C5H4NI (Fdd2): calculated and measured properties

### Volume
| source | value | notes |
|---|---|---|
| r2SCAN+rVV10 | 12.72 Å³/atom | calculated |
| experiment | 13.40 Å³/atom | 143 K, diffraction |